DFT results

Compound & Symmetry & System & Functional & Remark & Result & experiment \\
\hline
scheelite-type CaZnF$_4$ & - & - & r²SCAN & - & volume per atom 13 Å³/atom & volume = 13.00 Å³/atom (diffraction) \\
GaAlPAs & Pmm2 & neutral Ga vacancy, 32-atom cell & r²SCAN & - & average outward displacement of the defect's nearest neighbors -0.064 angstrom; displacement d$_{max}$ of the most displaced host atom 0.172 angstrom & - \\
Zn$_2$HfGeO$_6$ & R3 & - & PBE0 & - & computed band gap 5.7 eV & - \\
SnPtS3Se & Pm & sheet, 1 layer & HSE06@PBE & doubtful & ionization energy 6.8 eV & - \\
wurtzite zinc(II) sulfide(10$\bar{1}$0) slab & - & 10.0 Å film & PET-OMat-S (machine-learned potential) & - & surface energy per unit area 0.4 J/m² & - \\
InGaSSe & Cm & sheet, 2 layers & PBE+D3(BJ) & doubtful & ionization energy 5.7 eV & - \\
InAlPSb(11$\bar{2}$0) slab & R3m & 8.4 Å film & LDA & - & electron affinity χ 4.3 eV & - \\
LaSi$_2$NbO$_8$ & I$\bar{4}$m2 & - & r²SCAN & - & shear modulus (VRH average) 69.45 GPa; polycrystalline Young's modulus (Hill) 185.6 GPa; C11 341.4 GPa; C12 51.25 GPa; C13 126.1 GPa; C33 449.3 GPa & - \\
Ga$_2$NP & P3m1 & - & GGA-PBE & - & unit-cell parameter a 3.554 angstrom; length of lattice vector c 5.902 angstrom & - \\
IrCuAl$_4$(100) slab & I422 & 6.1 Å film & GGA-PBE & - & mean nearest-neighbor separation 2.474 angstrom; slab thickness between the outermost nuclei 5.070 angstrom; minimum atomic pair distance r$_{min}$ 2.448 angstrom & - \\
Ga2TeSe & R3m & - & PBE+D3(BJ) & - & volume per atom 27 Å³/atom & - \\
GeSiO$_4$(010) slab & P2$_1$/c & 6.6 Å film & GGA-PBE & - & surface energy per unit area 0.8 J/m² & - \\
InGaO3 & R-3 & (0001) surface, 18.8 Å film & HSE06@PBE & - & ionization energy 7.5 eV & - \\
monoclinic InGaAl₂O₆ & Cm, No. 8 & - & GGA-PBEsol & - & average bond length from Al to its 4 closest atoms 1.860 angstrom & - \\
SnSSe & P3m1 & 2D sheet, 5 layers & r²SCAN+D3(BJ) & - & conduction-band effective mass 0.37 m_e & - \\
SrMgSeTe & R3m & - & AM05 & - & volume per atom 28 Å³/atom & - \\